DFT results

RbF3 (space group P212121) / an independent-particle absorption spectrum (r2SCAN, shifted to HSE06's gap) / Abbe number: 11.8 / long-wave birefringence by independent particles: 0.353 / spread of the onset of absorption between polarisations: 0.03 eV / long-wave refractive index by independent particles: 1.72 / electronic permittivity by independent particles: 2.95 / theoretical height of the onset of absorption above the band gap: 0.03 eV
InBiTe (space group Pnma) / HSE06 / lattice thermal conductivity along a at 300 K by the Boltzmann equation in HSE06: 1.35 W/(m K) / lattice thermal conductivity along b at 300 K by the Boltzmann equation in HSE06: 3.93 W/(m K) / lattice thermal conductivity along c at 300 K by the Boltzmann equation in HSE06: 0.71 W/(m K) / free path beyond which half of the heat is carried at 300 K by the Boltzmann equation in HSE06: 30.5 nm / mean lattice thermal conductivity with one isotope of each element at 300 K by the Boltzmann equation in HSE06: 2.01 W/(m K) / share of the heat-carrying phonons' scattering that is by four-phonon collisions at 300 K by the Boltzmann equation in HSE06: 12.6 %
InAu₃ (space group Pmmn) / PBEsol / energy of formation: -0.14 eV/atom
cementite-type Pd₃P / PBEsol / resistivity at 300 K of a square wire 8 nm wide: 52.2 μΩ cm
zinc-blende GaAs / r2SCAN+rVV10 / volume: 22.5 Å³/atom; vs experiment: volume 22.59 Å³/atom (diffraction)
ScGe₂ (space group Cmcm) / r2SCAN / root-mean-square Fermi velocity: 7.70 10⁵ m/s / plasma frequency along a: 5.55 eV / plasma frequency along b: 4.20 eV / plasma frequency along c: 6.62 eV
namansilite (MnNaSi₂O₆) / r2SCAN+U / net moment: 0.40 μB/atom
Ni₃Hf₃Sb₄ (space group I-43d) / a fit to the RPA's screening (on r2SCAN's bands) / inverse range of the screening: 1.40 Å⁻¹